2H-silicon carbide (-0.5% axial strain in the [11-20] direction) was studied in DFT (r2SCAN), where its unit-cell edge length a equals 3.073 angstrom, its c-axis length equals 5.049 angstrom, its mass density equals 3.235 g/cm^3, its avg. NN distance rNN equals 1.878 angstrom, its shortest bond length from Si to its first coordination sphere equals 1.878 angstrom and its d_max from Si to its first coordination shell equals 1.896 angstrom. When unstrained SiC (2H wurtzite, P63mc) is measured, the density is 3.2 g/cm³ (single crystal, X-ray density, X-ray diffraction). When unstrained SiC (α, hexagonal, P63mc) is measured, a = 3.082, c = 5.039 Å.

Mg2Ni3As [R-3m] was studied in DFT (r2SCAN), where its unit-cell edge length a equals 4.994 angstrom, its c-axis length equals 11.19 angstrom, its mass density equals 6.177 g/cm^3 and its avg. NN distance rNN equals 2.485 angstrom.

caesium borohydride [F-43m, cubic] was studied in hybrid DFT (HSE06), where its unit-cell edge length a equals 7.363 angstrom, its mass density equals 2.458 g/cm^3 and its avg. NN distance rNN equals 1.546 angstrom. In the lab, CsBH4 (Fm-3m) shows a density of 2.4 g/cm³.

Al1 Co1 Mn2 [F-43m, cubic] was studied in DFT (r2SCAN), where its unit-cell edge length a equals 5.906 angstrom, its mass density equals 6.311 g/cm^3, its avg. NN distance rNN equals 2.558 angstrom, its shortest bond length from Al to its first coordination sphere equals 2.558 angstrom and its d_max from Al to its first coordination shell equals 2.558 angstrom. Experimentally, it has a = 5.839 Å (polycrystal, powder XRD).

AsSe2 [C2/m] was studied in r2SCAN+D3(BJ), where its unit-cell edge length a equals 14.98 angstrom, its lattice parameter b equals 3.847 angstrom, its c-axis length equals 5.705 angstrom, its mass density equals 5.055 g/cm^3, its avg. NN distance rNN equals 2.373 angstrom and its β angle of the conventional unit cell equals 111.4 degrees.

Within DFT (r2SCAN), Bi1 Ga1 Mg2 O6 [R3, rhombohedral] is found to have a unit-cell edge length a of 5.212 angstrom, a c-axis length of 13.94 angstrom, a mass density of 6.428 g/cm^3 and an avg. NN distance rNN of 2.001 angstrom.

LaFeRhSi2 [F222] was studied in DFT (PBEsol), where its unit-cell edge length a equals 5.741 angstrom, its lattice parameter b equals 5.743 angstrom, its c-axis length equals 10.01 angstrom, its mass density equals 7.120 g/cm^3, its avg. NN distance rNN equals 2.502 angstrom and its average nearest-neighbor distance around Rh (CN = 4) equals 2.334 angstrom.

Within DFT (r2SCAN), L12 Pd3Sn [Pm-3m, cubic] is found to have a unit-cell edge length a of 4.007 angstrom, a mass density of 11.30 g/cm^3, an avg. NN distance rNN of 2.834 angstrom and an average nearest-neighbor distance around Pd (CN = 12) of 2.834 angstrom. As measured, it has a = 3.976 Å (L1_2).